Calculated properties

- AgCuGeS3 (No. 9): r²SCAN+rVV10 ρ_calc 4.75 g cm⁻³, cohesive energy 3.77 eV per atom
- CaReO4 (No. 88): r2SCAN K0 83 GPa
- Mg2Si3O8 (No. 12): r2SCAN shear modulus 86 GPa, Young's modulus 226 GPa
- TaWB2 (C2/m): PBEsol K0 331 GPa [expt.: Ta0.5W0.5B (alloy, Cmcm): bulk modulus 337 GPa (radial X-ray diffraction in a diamond-anvil cell)]
- NaMnZnIn14As16 (No. 5): r2SCAN K0 56 GPa
- Pd5B2 (10-10) (No. 164): r2SCAN γ_surf 1.4 J/m²
- Ru2ZnSn (Fm-3m): PBEsol ΔEf 0.0 eV per atom
- SiAs2 (Pnma): r2SCAN atomic volume 24 Å³ per atom [expt.: SiAs2 (Pa-3): volume 18.21 Å³/atom (diffraction)]
- KGaTiO4 (No. 82): r2SCAN ΔEf -2.6 eV per atom
- cinnabar mercury telluride (No. 152): the study of doping limits (r²SCAN+rVV10, against HSE06's band edges) p-type doping limit relative to the valence band maximum -0.16 eV
- SrSi4O9 (Pbcm): r2SCAN net magnetization 0.0 μB per atom
- Co6O7(OH)5 (P21/m): r²SCAN+U shear modulus 109 GPa, Young's modulus 268 GPa
- GeSbTe2I (No. 166): HSE06 calculated electronic band gap 0.8 eV
- La6Ce3N10 (No. 166): r2SCAN ρ_calc 6.93 g cm⁻³, decomposition energy ΔEd (compound minus competing phases) -3 meV atom⁻¹, cohesive energy 5.93 eV per atom
- CaY3CuAu3Si4 (30-31) (No. 187): r2SCAN γ_surf 1.2 J/m²
- yttrium monoxide (YO) (No. 166): r²SCAN+rVV10 K0 115 GPa